First-principles data

* Ca-Y-Cu compound Ca2YCu2 (space group #127), Co_Cu defect, 1 in 12: PBEsol (remark: doubtful) substitution energy 0.61 eV
* Ba2BiNbO6 (space group C2/c), Zr substituting for Bi, 1 in 4: AM05 (remark: doubtful: the moment doesn't fit the electron count, so bands are partly filled on this k-mesh) net spin moment of the cell 0.778 μB, largest spin moment on one atom 0.378 μB
* Ti2Ru3Ga (space group P4/mmm), neutral Ru vacancy (next to 8 Ti), 24-atom cell: BEEF-vdW (remark: doubtful) density of states within about 0.4 eV of the Fermi level 0.558 states/eV per atom
* Pt-Pd-Al compound Pt8PdAl2 (space group #12), (0 0 1)-oriented surface, 17.8 Å film: r²SCAN+SOC density of states within about 0.2 eV of the Fermi level 0.746 states/eV per atom
* magnesium hafnium titanium nitride Mg3HfTi2N6 (space group #12), Si_N defect (site 2 of 2), 1 in 18: r2SCAN lattice constant a 5.400 Å, lattice constant b 9.415 Å, lattice constant c 5.432 Å, mean distance from the doped site to its 6 nearest neighbours 2.425 Å, change in volume per atom 5.668 %
* Ti5Zn2Ga5 (space group C2/m): PBEsol density of states within about 0.4 eV of the Fermi level 0.612 states/eV per atom, shear modulus (Hill average) 75.92 GPa, Young's modulus (Hill average) 188.8 GPa, Poisson's ratio (Hill average) 0.244
* Hf3S5Se (space group Cm): B1WC calculated band gap 1.72 eV [experiment: Hf3S5Se (alloy, P-3m1): band gap 1.73 eV (300 K, optical absorption edge)]
* silver copper oxide AgCuO2 (space group #194): HISS largest spin moment on one atom 1.108 μB